| Formula | Space group | Case | Method | Remark | Result | measured |
|---|---|---|---|---|---|---|
| C14 SrMg₂ | P6₃/mmc | - | PBEsol | - | energy of formation -0.1 eV/atom | formation enthalpy = -21.3 kJ/mol (Laves phase) |
| SiGe₂P₄ | P2₁/m | - | PBE | doubtful: the cell and its end members may not have kept one structure | energy of mixing from Si3P4 and Ge3P4 in the P63/m structure 5.444 meV/atom | - |
| chalcopyrite AgGaS2 | I-42d | neutral Ag vacancy, 32-atom cell, from the pure elements | RPBE | doubtful: it includes the strain energy of another functional's geometry | defect formation energy 0.5 eV | - |
| MnBi2Se4 | P-1 | neutral Se vacancy (site 3 of 4), 28-atom cell | r2SCAN | not the ground state | computed widest gap near the Fermi level 0.550 eV; computed gap between filled and empty levels 0.550 eV | - |
| WMoS4 | P-6m2 | neutral Mo interstitial, under -3% of biaxial strain in the (0001) plane, 24-atom cell, from the pure elements | PBE | doubtful: it includes the strain energy of another functional's geometry | defect formation energy 3.4 eV | - |
| (10-10)-oriented ordered Zr₀.₅Ti₀.₅ surface | P-3m1 | thickness t = 10.5 Å | PBE | - | work function 3.9 eV | - |
| FeCoNi | I4mm | - | PBEsol | - | lattice constant a 2.454 Å; lattice constant c 10.63 Å | - |
| BiSbS₃ | R3m | 2D slab, 3 monolayers | LDA | - | cleavage energy 0.2 J/m2 | - |
| ZrNbCN | P4/mmm | under +3.6% of biaxial strain in the (001) plane (on the ordered crystal's own axes) | PBEsol | - | density of states within about 0.4 eV of the Fermi level 0.378 states/eV per atom | - |
| ordered In₀.₇₅Ga₀.₂₅N | P3m1 | V(N)× (site 4 of 4), 32-atom supercell, referenced to the pure elements | MACE-MPA-0+D3(BJ) (machine-learned potential) | - | defect formation energy 1.2 eV | - |
| MgIr₂Si | Fm-3m | Ir(Mg)×, 32-atom supercell | r2SCAN | - | mean outward shift of the defect site's first shell of neighbours 0.021 Å; largest shift of a host atom 0.021 Å | - |
| Ti₂CGa MAX phase | - | Pb(Ga), 25% Pb doping | PBE | - | density of states within about 0.4 eV of the Fermi level 0.400 states/eV per atom | - |
| ordered Sn₁.₅Ge₀.₅SiN₄ | Pm | V(Si)× (site 1 of 2), 28-atom supercell, referenced to the pure elements | LAK | doubtful: it includes the strain energy of another functional's geometry | defect formation energy 10.2 eV | - |
| (110)-oriented fcc Ag surface | - | thickness t = 11.7 Å | EAM (force field) | - | surface energy 0.8 J/m2 | Ag (Fm-3m): mean surface energy = 1.13 J/m² (solid-vapor) |
| In2S3 | R-3c | (0001) surface, 8.8 Å film | PBEsol | - | electron affinity 5.1 eV | - |
| (0001)-oriented alpha-quartz SiO₂ surface | - | thickness t = 10.9 Å | HSE06@PBE | - | ionization energy 9.7 eV | SiO2 (amorphous): ionisation energy = 9.4 eV |
| ScGaAl₂SiO₈ | Cm | - | PBE | - | volume 11 Å³/atom | - |
| Zr2Ag | - | (001) film, about 12 Å thick, with Ti for the outermost Zr | optB86b-vdW | - | work function 4.1 eV | - |
| ZrTa₂C₃ | P-3m1 | V(Ta)×, 24-atom supercell, referenced to the pure elements | r2SCAN | - | defect formation energy 5.6 eV | - |
| Hf₂ZrS₆ | P-3m1 | P(S) (site 2 of 3), 1 of 24 replaced | PBE+D3(BJ) | - | lattice constant a 3.610 Å; lattice constant c 17.01 Å; mean distance from the doped site to its 3 nearest neighbours 2.562 Å; change in volume per atom -1.315 % | - |
| Ni3S2 | R32 | - | PET-OMat-S (machine-learned potential) | - | energy of formation -0.4 eV/atom | formation enthalpy = -47.5 kcal/mol (298 K, H2-H2S equilibrium) |
| gray antimony (Sb) | - | (0001) surface plane, thickness t = 14.7 Å | PBEsol | - | work function 4.3 eV | Sb (R-3m): work function = 4.55 eV (polycrystal, preferred literature value) |
| ZB GaAs | - | V(As)×, 32-atom supercell | PBE | doubtful | net spin moment of the cell 0.000 μB; largest spin moment on one atom 0.000 μB | - |
| TiSSe | P3m1 | 2D slab, 1L | LDA | doubtful | work function 5.7 eV | - |
| MgZn₂O₃ | P2₁ | - | PBE | - | lattice constant a 3.296 Å; lattice constant b 5.266 Å; lattice constant c 8.677 Å | - |
| scheelite CaWO₄ | - | - | LDA | - | volume 12 Å³/atom | volume = 13.04 Å³/atom (298 K, diffraction) |
| luzonite-type In₀.₇₅Ga₀.₂₅As | P-43m | Ga(As)×, 32-atom supercell, referenced to the pure elements | MACE-MPA-0 (machine-learned potential) | - | defect formation energy 1.0 eV | - |
| (10-10)-oriented ordered Hf₀.₅Zr₀.₅C surface | R-3m | thickness t = 4.7 Å | PBE | - | density of states within about 0.2 eV of the Fermi level 0.838 states/eV per atom | - |
| Mg₅ZnO₆ | P31m | - | SevenNet-l3i5 (machine-learned potential) | - | volume 12 Å³/atom | - |
| KLaTi₂O₆ | P4/mmm | Hf(La), 1 of 4 replaced | WC | doubtful | net spin moment of the cell 0.256 μB; largest spin moment on one atom 0.029 μB | - |
| (010)-oriented InGa₂As₃ surface | Cmc2₁ | thickness t = 7.1 Å | PBEsol | - | computed smallest direct gap 1.020 eV | - |
| ordered Ge₀.₅Si₂.₅N₄ | Pm | C(N) (site 6 of 8), 1 of 24 replaced | PBE+D3(BJ) | - | computed widest gap near the Fermi level 2.948 eV; computed gap between filled and empty levels 0.666 eV | - |